Simulation summary

crystal & space group & system & experimental value & functional & remark & result \\
\hline
Hf2NbN3 & P-3m1 & - & - & r²SCAN & - & net magnetic moment μ 0.00 Bohr magnetons per atom \\
Al4 Gd1 Rh1 Si2 & P4/mmm & - & - & r²SCAN & - & average volume per atom 17.6 Å³ per atom \\
NaBa2MoO6 & R3m & - & - & r2SCAN+U & the magnetic order is undecided & net magnetic moment μ 0.10 Bohr magnetons per atom \\
Ge3 Pt1 Sm2 & Pmm2 & - & - & r²SCAN & - & density ρ 9.14 g/cc; energy above the convex hull of competing phases 33 meV/atom; Fermi-level density of states 0.40 per eV per atom \\
Re2B & I4/mcm & - & - & GGA-PBE & - & average volume per atom 11.7 Å³ per atom \\
Ba3MgS3Cl2 & P63/mcm & (10-12) surface & - & r2SCAN+rVV10 & - & surface energy σ 0.61 J/m2 \\
cadmium dichloride (CdCl$_2$) & P4/nmm & - & CdCl2 (R-3m): formation enthalpy -391.5 kJ/mol (298 K) & HSE06+D3 & - & formation enthalpy -1.16 eV atom⁻¹ \\
WSe2, doped with 10^20.7 cm⁻³ Nb, grown at 1100 °C with anion share 0.5 & - & - & - & HSE06 defect energies with mass action & an upper limit & log10 of the number of compensating elementary charges per cm³ 12 \\
AsH$_3$ molecule on a silicon–germanium surface dimer of (100)-oriented silicon strained by +2% & - & - & - & CCSD(T) embedded in MP2 & - & binding energy of the undissociated molecule 0.692 eV; barrier height for hydrogen transfer 0.507 eV; dissociated-state binding energy E$_b$ 2.46 eV; E$_{tot}$(intact adsorbate) − E$_{tot}$(dissociated adsorbate) 1.76 eV \\
SrLaCu2O6 & R32 & - & - & r²SCAN & - & average volume per atom 11.2 Å³ per atom \\
C in Si(001) under −2.3% strain exposed to Sb at Δμ_Sb = −0.02 eV & - & - & - & r²SCAN & - & surface free energy 0.339 J/m2; clearing threshold in Δμ -1.01 eV; distance from a phase boundary 0.99 eV; energy of the segregated relative to the unsegregated state 0.243 eV \\
Be2 Ru2 Sm1 & I4/mmm & - & - & r²SCAN & 4f moments left out; the magnetic order is undecided & net magnetic moment μ 0.08 Bohr magnetons per atom \\
H in Cu doped with 1000 ppm Ti under +1.5 GPa at T = 170 °C & - & - & - & GGA-PBE & positive pressure is hydrostatic tension & migration barrier 0.341 eV; E$_b$ of the trap 0.178 eV \\
Cl14 Ge2 Mg1 Pb1 & P-31c & - & - & vdW-DF-cx & - & average volume per atom 30.8 Å³ per atom \\
Ba1 La1 Na3 O4 & P2$_1$/m & - & - & r²SCAN & - & computed lowest direct bandgap 3.23 eV \\
Sc2Au3 & I4/mmm & - & - & r²SCAN & - & density ρ 12.04 g/cc; energy above the convex hull of competing phases 7 meV/atom; cohesion energy 4.52 eV atom⁻¹; Fermi-level density of states 0.45 per eV per atom \\
Cu1 Ga1 I4 & I-4 & - & volume 35.91 Å³/atom (diffraction) & HSE06+D3 & - & average volume per atom 33.8 Å³ per atom \\
RbBaBiF6 & P-6 & temperature: 1200 & - & PET-MAD, by heating in classical dynamics & - & T$_s$ (first symmetry-changing transition of the MD-averaged structure, universal ML potential) 788 K \\
Ga1 La1 Zn1 & Pnma & - & - & r²SCAN & - & average volume per atom 22.6 Å³ per atom \\
Ba2 In1 Pd2(112) slab & Immm & - & - & r²SCAN & - & surface energy σ 0.56 J/m2 \\
BN: monolayer hexagonal BN with 2 B removed, structure 9525e9 & - & - & - & r²SCAN & - & E − E$_{initial}$ -1.45 eV \\
OsRh6Ir4 & C2/m & - & - & r²SCAN & - & density ρ 17.10 g/cc; energy above the convex hull of competing phases 0 meV/atom; cohesion energy 6.32 eV atom⁻¹; Fermi-level density of states 0.91 per eV per atom \\
Ac1 Rh2(111) slab & Fd-3m & - & - & r²SCAN & - & surface energy σ 1.37 J/m2 \\
B4 Ba1 Ir4(110) slab & P4$_2$/n & alternative termination & - & GGA-PBE & - & surface energy σ 1.42 J/m2 \\